Calculated properties

NiSc5Mg4 in P4/mmm / DFT-LDA / volume 20 Å³/atom
C10H6O6 in C2/c, P = 3 GPa / rVV10 / volume 9 Å³/atom; vs measured: C10H6O6 (C2/c) at ambient pressure: volume 10.47 Å³/atom (296 K, diffraction)